Computed values

| compound | symmetry | case | method | remark | electron band mass [m_e] | expt. |
|---|---|---|---|---|---|---|
| C20H28O4 | P-1 | - | r²SCAN+D3(BJ) | - | 1.11 | - |
| PtN2 | Pa-3 | +1.6% biaxial strain in the (001) plane, other dimensions held | HISS | - | 0.61 | - |
| C2H6N4Se2 | P2_1/c | - | rVV10 | - | 3.28 | - |
| C14H12N2O4 | P-1 | 6 GPa | DFT (LDA) | - | 3.20 | - |
| Pb3MgS4 | P4/mmm | +3% (001) biaxial strain | HLE16 | - | 0.28 | - |
| BSb | P42/mnm | - | DFT-HSE06 | - | 0.34 | - |
| C10H8As3O6V | C2 | - | N12 | - | 1.14 | - |
| LiAsO2 | P21/m | - | r²SCAN+D3(BJ) | - | 0.83 | - |
| Rb2AgBr7 | I4/mmm | - | DFT-PBEsol | - | 0.13 | - |
| Sn2BiNbO6 | R3 | - | DFT-HSE06 | - | 1.05 | - |
| C3H7NO2 | P-1 | 1 GPa | DFT (LDA) | - | 2.42 | - |
| SO3 | P2_1/c | - | optB88-vdW | - | 1.33 | - |
| Hg2Pb3S4Se | I-4m2 | - | DFT-r2SCAN | doubtful | 1.03 | - |
| C4H6N4O3S2 | P-1 | - | rVV10 | - | 2.68 | - |
| tetragonal WO3 | P4/ncc | uniaxial strain ∥ [001]: +1.5%, transverse dimensions constant | DFT-PBEsol | doubtful | 0.26 | unstrained WO3 (P21/c): electron mass = 0.9 m_e (298 K, approximate value) |
| ZnTe | - | - | DFT-r2SCAN | - | 0.11 | electron mass = 0.13 m_e |